Simulation summary

We ran PBE on Tm6MnGe2S14 (P3, trigonal) and found that its ΔEf is -1.77 eV atom⁻¹.
When NiMo (P4/mmm) is calculated with LDA, the ΔEf is -0.02 eV atom⁻¹.
We ran PBE on ordered Sc0.5Al0.5N (R-3m, rhombohedral) and found that its ΔEf is -1.49 eV atom⁻¹.
When MnPdNi6 (P4/mmm) is calculated with PET-OMat-S (machine-learned potential), the ΔEf is -0.04 eV atom⁻¹.
When TaNb2V2N5 (R3m) is calculated with r²SCAN+rVV10 (remark: doubtful: it includes the strain energy of another functional's geometry), the ΔEf is -1.11 eV atom⁻¹.
We ran PBEsol on SrCaNCl (R3m, rhombohedral) and found that its ΔEf is -1.80 eV atom⁻¹.
When ScSb2FeO6 (R3m, rhombohedral) is calculated with r2SCAN (remark: doubtful: it includes the strain energy of another functional's geometry), the ΔEf is -2.04 eV atom⁻¹.
When Ga5PAs2Sb2 (R3m, rhombohedral) is calculated with revTPSS (remark: doubtful: it includes the strain energy of another functional's geometry), the ΔEf is -0.19 eV atom⁻¹.
We ran r2SCAN on InGa2P2Sb (P3m1) and found that its ΔEf is -0.24 eV atom⁻¹.
We ran PBE+D3(BJ) on In4TeSe2S (P3m1, trigonal) and found that its ΔEf is -0.43 eV atom⁻¹.
When Li7AgO4 (P-43m) is calculated with rSCAN, the ΔEf is -1.61 eV atom⁻¹.
We ran vdW-DF2 on WNbS2Se2 (P3m1, trigonal) (remark: doubtful: it includes the strain energy of another functional's geometry) and found that its ΔEf is -0.71 eV atom⁻¹.
When ordered W0.5Mo0.5N (Pmm2, orthorhombic) is calculated with PBEsol (remark: doubtful: it includes the strain energy of another functional's geometry), the ΔEf is -0.44 eV atom⁻¹.
We ran PET-OMat-S (machine-learned potential) on TaTi2CoSi4 (Pmmm) and found that its ΔEf is -0.36 eV atom⁻¹.
When ZnB4Sn (Pmmm, orthorhombic) is calculated with LDA (remark: doubtful: it includes the strain energy of another functional's geometry), the ΔEf is 0.56 eV atom⁻¹.
When YSc2InN4 (I4/mmm) is calculated with revPBE (remark: doubtful: it includes the strain energy of another functional's geometry), the ΔEf is -1.08 eV atom⁻¹.
We ran PBEsol on AuBiS2 (P-6m2, hexagonal) and found that its ΔEf is -0.13 eV atom⁻¹.
We ran PBEsol on a sheet of GeSSe and found that its ΔEf is -0.18 eV atom⁻¹.
When TiFe5O8 (R-3m, rhombohedral) is calculated with PBE+U, the ΔEf is -2.01 eV atom⁻¹.
We ran PBE+D3(BJ) on VPtTe4 (P2/m) and found that its ΔEf is -0.28 eV atom⁻¹.
We ran PBE on ordered TiSe1.5Te0.5 (P-3m1, trigonal) (remark: doubtful: it includes the strain energy of another functional's geometry) and found that its ΔEf is -1.01 eV atom⁻¹.
We ran PBE on Ca4Ag2PbBi (R-3m, rhombohedral) and found that its ΔEf is -0.56 eV atom⁻¹.
We ran PET-OMAD-S (machine-learned potential) on SnSi3C4 (Cm) and found that its ΔEf is 0.72 eV atom⁻¹.
We ran r2SCAN on potassium niobate (Amm2, orthorhombic) (Amm2 starting geometry) (remark: doubtful: it includes the strain energy of another functional's geometry) and found that its ΔEf is -2.80 eV atom⁻¹. Experiment gives KNbO3 (Amm2) a formation enthalpy of -1336 kJ/mol (orthorhombic perovskite, powder, 298 K, oxide melt solution calorimetry with thermochemical cycle).
We ran PET-OMat-S (machine-learned potential) on CdSnNSb (P3m1) and found that its ΔEf is 0.35 eV atom⁻¹.
We ran PBE on SiGeO4 (P-4m2) (remark: doubtful: it includes the strain energy of another functional's geometry) and found that its ΔEf is -1.97 eV atom⁻¹.
We ran r2SCAN on GaB2As3 (P3m1, trigonal) and found that its ΔEf is -0.02 eV atom⁻¹.
When SnC5Si2 (P3m1, trigonal) is calculated with PBE, the ΔEf is 0.82 eV atom⁻¹.
When Bi2TaPO8 (Cm, monoclinic) is calculated with MACE-MPA-0 (machine-learned potential), the ΔEf is -2.02 eV atom⁻¹.
We ran PBE on Sc4YN5 (R-3m, rhombohedral) and found that its ΔEf is -1.85 eV atom⁻¹.
When WSi3O8 (C2/m, monoclinic) is calculated with PBEsol (remark: doubtful: it includes the strain energy of another functional's geometry), the ΔEf is -2.34 eV atom⁻¹.
When K2MgO2 (Immm, orthorhombic) is calculated with PBEsol, the ΔEf is -1.59 eV atom⁻¹.